cubic perovskite KNbO3 / DFT (r2SCAN) / formation energy -2.77 eV/atom [experiment: KNbO3 (orthorhombic perovskite, Amm2): formation enthalpy -1336 kJ/mol (powder, 298 K, oxide melt solution calorimetry with thermochemical cycle)]
monoclinic Gd2NiSi2 in C2/m / DFT (r2SCAN) / formation energy -0.81 eV/atom
monoclinic CuFe3O5 in C2/m / r²SCAN+rVV10 / formation energy -1.47 eV/atom
monoclinic LiMnN in P21/c / DFT (r2SCAN) / formation energy -0.59 eV/atom
rhombohedral BaPbZr2O6 in R3 / DFT (PBE) / formation energy -2.87 eV/atom
hexagonal Sc3NiPt2Sn3 in P-62m / DFT (r2SCAN) / formation energy -0.97 eV/atom
trigonal Cs2VF6 in P-3m1 / r²SCAN+rVV10 / formation energy -3.29 eV/atom
full-Heusler Fe2TaAl / DFT (PBE) / formation energy -0.45 eV/atom
hexagonal ZrWC2 in P63/mmc / DFT (r2SCAN) / formation energy -0.56 eV/atom
Cs2MnPdF6 in Fm-3m / DFT (r2SCAN) / formation energy -2.58 eV/atom
HfOSe in P4/nmm / vdW-DF-cx / formation energy -2.47 eV/atom
orthorhombic BaNpO3 in Pnma / DFT (PBE) / formation energy -2.97 eV/atom
rhombohedral KTlFe2O4 in R-3 / r²SCAN+U / formation energy -1.57 eV/atom
Sc2BrCl2 in C2/m / HSEsol / formation energy -1.83 eV/atom
ScNbOS2 in R-3m / DFT (r2SCAN) / formation energy -2.28 eV/atom
monoclinic Rh2B3 in C2/m, no spin / DFT (r2SCAN) / formation energy -0.19 eV/atom